First-principles data

Calculations on trigonal TaTi5C3 (space group No. 157) with PET-OMAD-S (machine-learned potential) (remark: without LO-TO splitting) yield a highest phonon wavenumber at q = 0 (without LO–TO splitting) of 681 cm-1.
Calculations on TiSiO4 (space group F-43m) with LDA yield a B0 of 122 GPa.
With PBEsol, we obtain for tetragonal AlBN2 (space group No. 115) (-4.5% uniaxial strain parallel to [100]) a calculated energy band gap of 1.90 eV.
With r²SCAN, we obtain for monoclinic ordered Zn0.75Cd0.25S0.25Te0.75 (space group No. 8) a mean high-frequency relative permittivity of 7.333 and a n_avg (long-wavelength limit, mean over directions) of 2.708.
With HSE06, we obtain for tetragonal ZnAc2O4 (space group No. 139) a lowest optical phonon frequency at Γ (imaginary shown as negative) of 49.97 cm-1.
Calculations on NbNi2Al (space group P4/mmm) with r2SCAN+rVV10 yield a calculated energy band gap of 0.00 eV. Experimentally, NbNi2Al (Heusler, Fm-3m) has a band gap of 0 eV (a metal, no gap).
With mTASK, we obtain for rhombohedral SrLa2PbO6 (space group No. 148) a calculated energy band gap of 3.62 eV.
Calculations on trigonal Hf2NbC3 (space group No. 164) (+1.6% strain along the [0001] axis, no transverse cell relaxation) with r²SCAN yield a D(E) averaged from about 0.2 eV below to about 0.2 eV above EF of 0.250 states/eV per atom, an elastic strain energy of 5.158 meV per atom and a stress along the uniaxial loading direction (positive for tension) of 8.311 GPa.
With r²SCAN, we obtain for Cu2Al2SeS3 (space group C2) (-1% uniaxial strain along [010]) a lowest optical phonon frequency at Γ (imaginary shown as negative) of 74.85 cm-1.
With PET-OMat-S (machine-learned potential), we obtain for tetragonal CaPdGa2Sn (space group No. 107) a heat of formation of -0.55 eV atom⁻¹.
With r²SCAN, we obtain for NbPt4 (space group I4/m) a D(E) averaged from about 0.4 eV below to about 0.4 eV above EF of 0.947 states/eV per atom and a maximum phonon frequency at Γ (simulation cell) of 196.8 cm-1.
With EAM (force field), we obtain for tetragonal Ta4Au (space group No. 87) ((110) plane strained biaxially by +2%) an average volume per atom of 18.6 Å³/atom.
With HSE06, we obtain for GaInN2 (space group Pmn21) (on the lattice of ScInN2) a calculated energy band gap of 0.86 eV. When In0.5Ga0.5N (alloy, wurtzite, P63mc) is measured, the band gap is 1.75 eV (film, 295 K, optical absorption).
Calculations on La2YScO6 (space group P1) with PBEsol yield a CBM effective mass of 0.66 m_0.
Calculations on rhombohedral BiFeO3 (space group R3c) (-2% biaxial strain in the (0001) plane) with HSE06 yield a total magnetic moment per atom of 0.00 μ_B/atom. When BiFeO3 (perovskite) is measured, the saturation moment per atom is 0.01 μB (in a saturating field, 5 K, weak ferromagnetism of canted antiferromagnet, epitaxial film, SQUID magnetometry).
With PBEsol, we obtain for tetragonal PbTiO3 (-2.4% uniaxial strain parallel to [100]) an elastic strain energy of 2.327 meV per atom and a stress along the uniaxial loading direction (positive for tension) of -2.445 GPa.
Calculations on tetragonal VWAl (space group No. 107) with PBEsol yield a directionally averaged resistivity–mean free path product of 15.05 10⁻¹⁶ Ω m², a basal-plane ρλ of 16.85 10⁻¹⁶ Ω m², a ρ0λ along c of 12.41 10⁻¹⁶ Ω m², a Poisson's ratio (Hill) of 0.288, an aggregate compressional wave velocity VP of 5.676 km/s and a vt (polycrystal) of 3.099 km/s.
With PET-MAD-S 1.6 (machine-learned potential), we obtain for trigonal Be3Zn5S7Se (space group No. 156) a B0 of 79 GPa.
With SG4, we obtain for orthorhombic PbSn3TeSe3 (space group No. 38) an average volume per atom of 27.7 Å³/atom.
With AM05, we obtain for CaY3 (space group P-6m2) an average volume per atom of 33.3 Å³/atom.
With PBEsol, we obtain for orthorhombic CdHgZnTe3 (space group No. 25) (remark: doubtful: the gap is so narrow that the bands may be inverted) a CBM effective mass of 0.02 m_0.
Calculations on hexagonal Mn3Pb (space group No. 194) with r²SCAN yield a total magnetic moment per atom of 3.00 μ_B/atom.
Calculations on monoclinic ordered Cd0.75Zn0.25S0.75Te0.25 (space group No. 6) ((010) plane strained biaxially by +1%) with HSE06 yield a calculated energy band gap of 1.56 eV.
Calculations on tetragonal Cu3ZnGa2 (space group No. 123) (at the lattice parameters of Ir3ZnGa2) with PBEsol yield a D(E) averaged from about 0.2 eV below to about 0.2 eV above EF of 0.254 states/eV per atom.